Simulation summary

1. In2GaAs3 (indium gallium arsenide) (Cm), neutral arsenic vacancy defect (Vac_As) (site 1 of 6), 36-atom cell: PBE mean outward displacement of first-shell atoms from the defect site -0.124 Å, displacement d_max of the most displaced host atom 0.592 Å
2. ordered GaTe0.75Se0.25 (P3m1), neutral tellurium-on-selenium antisite (Te_Se), 32-atom cell, from the pure elements: LDA (remark: doubtful: it includes the strain energy of another functional's geometry) ΔE_f 0.3 eV
3. rock salt LaAs, zirconium substituting for lanthanum (Zr_La), 1 in 27: r²SCAN density of states within about 0.4 eV of the Fermi energy 0.098 states/eV per atom
4. PbTe (lead telluride), slab model of the (001) surface, about 10 Å thick: PBEsol E_vac − E_CBM 3.8 eV
5. CoNiSi4 (cobalt nickel silicide), slab model of the (11-20) surface, about 9 Å thick ({110} on the underlying cubic axes), with Ru for the outermost Co: PBEsol vacuum work function 5.0 eV
6. Ta2NbSi6 (tantalum niobium silicide) (C222), neutral niobium vacancy defect (Vac_Nb), 36-atom cell, from the pure elements: r²SCAN+rVV10 (remark: doubtful: it includes the strain energy of another functional's geometry) ΔE_f 4.2 eV
7. Sb2SeTe2 (R-3m): PBE+D3(BJ) enthalpy of formation -0.2 eV/atom
8. intermetallic CuGaAl (F-43m): PBE+D4 (remark: doubtful: it includes the strain energy of another functional's geometry) enthalpy of formation -0.1 eV/atom
9. C54-TiSi2, (100) slab, 6.0 Å film: optB88-vdW density of states within about 0.2 eV of the Fermi energy 0.715 states/eV per atom
10. TiIrSi2 (P21/m): PBE atomic volume 14 Å³/atom
11. Ruddlesden-Popper Ba2PbO4 (I4/mmm), (001) surface, 6.6 Å film: PBEsol surface energy σ 0.6 J/m^2
12. Si3CSn2 (P3m1), In substituting for Si (next to 1 Si and 3 Sn), 1 in 12: PBEsol density of states within about 0.4 eV of the Fermi energy 0.233 states/eV per atom
13. BN (P-6m2): HSE06@PBE calculated largest energy gap near the Fermi level 5.647 eV, calculated electronic gap between occupied and empty levels 5.647 eV; vs measured: optical gap 6.04 eV (deep-UV cryogenic micro-photoluminescence of the exciton)
14. Cd2Hg2S3Se (Pmm2): PBE atomic volume 27 Å³/atom
15. t-Te, (0001) slab, 11.9 Å film: PBE ionisation energy 5.3 eV; vs measured: Te (P3121): ionisation energy 4.9 eV (photoemission threshold)
16. ordered In0.5Al0.5N (R-3m), neutral interstitial oxygen atom (O_i), under -0.5% of biaxial strain in the (0001) plane (on the ordered crystal's own axes), 28-atom cell, from the pure elements: PBE+D3(BJ) (remark: doubtful: it includes the strain energy of another functional's geometry) ΔE_f 1.0 eV
17. GaAlO3 (gallium aluminum oxide) (R3c), silicon substituting for gallium (Si_Ga), 1 in 8: PBEsol substitution energy E_sub 0.6 eV
18. Cs4Sn3PbF12 (cesium tin lead fluoride) (Im-3m): PBEsol (remark: doubtful: the cell and its end members may not have kept one structure) energy relative to the composition-weighted average of CsPbF3 and CsSnF3 in their Pm-3m forms -0.146 meV/atom
19. Ir2PtNiSi4 (Pm): PBEsol density of states within about 0.4 eV of the Fermi energy 0.234 states/eV per atom
20. In2AlGa3Se4S2, two-dimensional structure: r²SCAN (remark: doubtful) ionisation energy 6.0 eV
21. HfZrNb2O8 (hafnium zirconium niobium oxide) (I-42m): r²SCAN (remark: doubtful: it includes the strain energy of another functional's geometry) enthalpy of formation -3.2 eV/atom
22. ordered Sn0.2Si0.3Ge0.5 (C2): HSE06@PBE calculated band gap 1.0 eV
23. AlN (F-43m), (110) surface, 6.2 Å film: PBE0@PBE calculated E_g^dir 4.639 eV; vs measured: AlN (F-43m): smallest direct gap 5.93 eV (film, spectroscopic ellipsometry)
24. InSb (indium antimonide), (110) slab, 7.0 Å film: TPSS ionisation energy 4.6 eV; vs measured: ionisation energy 4.84 eV (single crystal, (110) face, 1x1 surface)